With DFT (PBEsol), we obtain for In3ScO6 (R3) (on the lattice of In3GaO6) a theoretical band gap of 2.16 eV.
Calculations on KNaO (F-43m, #216) (pressurized to 20 GPa) with HSE06@PBE yield a theoretical band gap of 4.27 eV.
Calculations on a sheet of MoSSe (-1.5% biaxial strain in its plane) with HSE06@PBE yield a theoretical band gap of 2.08 eV.
Calculations on CdZnW2O8 (P2) (+3% uniaxial strain along [010], other dimensions held) with HSE06@PBE yield a theoretical band gap of 4.67 eV.
With GW (G0W0@PBE), we obtain for ordered Ga0.5Al0.5N (P3m1, #156) a theoretical band gap of 4.26 eV.
With hybrid DFT (HSE06), we obtain for tetragonal PbTiO3 a theoretical band gap of 2.89 eV.
With HSE06@PBE, we obtain for Ga3PAs2 (Cm, #8) (uniaxially strained by +1.2% along [001]) a theoretical band gap of 1.24 eV.
Calculations on polar orthorhombic ZrO2 (uniaxially strained by +0.8% along [001]) with r2SCAN0 yield a theoretical band gap of 6.58 eV. In experiments on unstrained ZrO2 (P21/c), the band gap is 5.5 eV.
Calculations on In2AlAs3 (I-4m2) (-1.2% biaxial strain in the (110) plane) with HSE06@PBE yield a theoretical band gap of 0.73 eV.
With HSE06@PBE, we obtain for AgLaNCl (R3m, #160) ((0001) in-plane biaxial strain of +3%, no out-of-plane cell relaxation) a theoretical band gap of 2.72 eV.
Calculations on Ga2NP (P-4m2, #115) with hybrid DFT (HSE06) yield a theoretical band gap of 1.30 eV.
With r2SCAN+rVV10, we obtain for Co2Pt3Si10 (I4/mmm, #139) a theoretical band gap of 0.00 eV.
Calculations on TeMoO6 (P4mm) with DFT (PBEsol) yield a theoretical band gap of 0.32 eV.
With PW91, we obtain for rocksalt YbTe a theoretical band gap of 0.00 eV. In experiments on it, the band gap is 1.7 eV (lower end of a quoted experimental range).
Calculations on ordered ZnS0.5Se0.5 (P-4m2, #115) (under biaxial strain of +3% in the (100) plane) with DFT (PBEsol) yield a theoretical band gap of 1.17 eV.
With HSEsol, we obtain for a sheet of PtTe2 a theoretical band gap of 1.13 eV.
Calculations on CH (P-3m1, #164) (strained +1.5% in shear between [11-20] and [1-100]) with DFT (r2SCAN) yield a theoretical band gap of 3.91 eV.
With MS2, we obtain for MoSnSe4 (Imma, #74) a theoretical band gap of 0.00 eV.
With PBE+D3, we obtain for Al3NPAs (P3m1, #156) (uniaxially strained by +0.75% along [0001]) a theoretical band gap of 0.00 eV.
Calculations on Cs2YAgCl6 (P4/mmm, #123) (P4/mmm ordering, 33% unlike pairs) with HSE06@PBE yield a theoretical band gap of 2.05 eV.
With DFT (PBE), we obtain for Pt6Si2Ge (P-6, #174) a theoretical band gap of 0.00 eV.
With HSE06@PBE, we obtain for chalcopyrite AgGaS2 a theoretical band gap of 2.20 eV. In experiments on it, the band gap is 2.73 eV.
With HSE06@PBE, we obtain for Li6NBr3 (Fm-3m, #225) (pressurized to 16 GPa) a theoretical band gap of 3.62 eV.
With r2SCANh, we obtain for ordered Ge0.5Si0.5O2 (Fmmm, #69) (pressurized to 12 GPa) a theoretical band gap of 5.93 eV.
With PBEsol+D3(BJ), we obtain for NaMgF3 (Pnma, #62) a theoretical band gap of 6.96 eV.
With DFT (r2SCAN), we obtain for GaCrO3 (R3c, #161) a theoretical band gap of 2.36 eV.
Calculations on AlBN2 (P-3m1, #164) (pressurized to 1.5 GPa) with r2SCAN+D3(BJ) yield a theoretical band gap of 2.36 eV.
With PBE+D2, we obtain for CrFeBP (Pmn2_1, #31) a theoretical band gap of 0.00 eV.
With HSEsol, we obtain for In2GaP2As (Imm2, #44) a theoretical band gap of 1.31 eV.
With DFT (r2SCAN), we obtain for InGa2N3 (P3m1, #156) a theoretical band gap of 0.93 eV.
With HSE06@PBE, we obtain for defect chalcopyrite CdGa2Te4 (I-4) (+2% biaxial strain in the (100) plane) a theoretical band gap of 1.71 eV.
Calculations on Cs2In2Br3F3 (R3m, #160) with r2SCAN+D3(BJ) yield a theoretical band gap of 2.75 eV.